Ge-I / DFT-HSE06 (remark: of the electrons alone, at long wavelengths) / refractive index n: 3.98 / linear birefringence: 0.000 [expt.: refractive index = 4 (diamond, 298 K)]
Bi3FeMo2O12 (C2/c) / DFT-PBE (remark: of the electrons alone, at long wavelengths) / refractive index n: 2.47 / linear birefringence: 0.184
CdIn2S4 (#227) / HSE06+D3 (remark: of the electrons alone, at long wavelengths) / refractive index n: 2.46 / linear birefringence: 0.000 [expt.: refractive index = 2.55]
calcite CaCO3 (#167) / revPBE (remark: of the electrons alone, at long wavelengths) / refractive index n: 1.63 / linear birefringence: 0.182 [expt.: refractive index = 1.63 (average, white pigment), size of the birefringence = 0.172 (chalk pigment)]
scheelite-type NaIO4 (#88) / revPBE+D3 (remark: of the electrons alone, at long wavelengths) / refractive index n: 1.77 / linear birefringence: 0.0565 [expt.: refractive index = 1.743 (powder, at 589 nm, along c, grain immersion in white light)]
celestine (SrSO4) (Pnma) / r2SCAN0 (remark: of the electrons alone, at long wavelengths) / refractive index n: 1.60 / linear birefringence: 0.00966 [expt.: refractive index = 1.622 (celestine), size of the birefringence = 0.009 (celestine, at 589 nm, gamma minus alpha)]
fergusonite LaNbO4 / PBE+D3 (remark: of the electrons alone, at long wavelengths) / refractive index n: 2.18 / linear birefringence: 0.0972 [expt.: refractive index = 2.105 (at 589 nm, middle principal value)]
2H-SnS2 / BLYP (remark: it relaxed far from the starting structure; of the electrons alone, at long wavelengths) / refractive index n: 2.02 / linear birefringence: 0.943 [expt.: refractive index = 2.16 (along c), size of the birefringence = 0.69 (CdI2 type, single crystal, at 690 nm)]